When γ-GaSe (-2% biaxial strain in the (0001) plane) is calculated with HSE06@PBE, the calculated electronic band gap is 2.05 eV. When unstrained GaSe (R3m) is measured, the band gap is 2.0 eV.